Simulation summary

When TiS₂ (P-3m1) (uniaxially strained by +0.75% along [11-20]) is calculated with GFN1-xTB (tight binding) (remark: doubtful: it relaxed to a cell whose proportions differ from the given one's by over 8%), the average volume per atom is 17.4 A^3/atom. Experiment gives unstrained TiS2 (P-3m1) a volume of 18.96 Å³/atom (diffraction).

When α-Fe is calculated with PW91, the density of states within about 0.2 eV of the Fermi energy is 0.965 states/eV per atom, the ⟨vF⟩ is 3.990 10⁵ m/s, the spin polarization P close to the Fermi level is 46.71 % and the largest local magnetic moment (spin contribution) is 2.221 μ_B. Measurements on it find an ordered moment of 2.2 μB (bcc, for Fe, 0 K, neutron diffraction).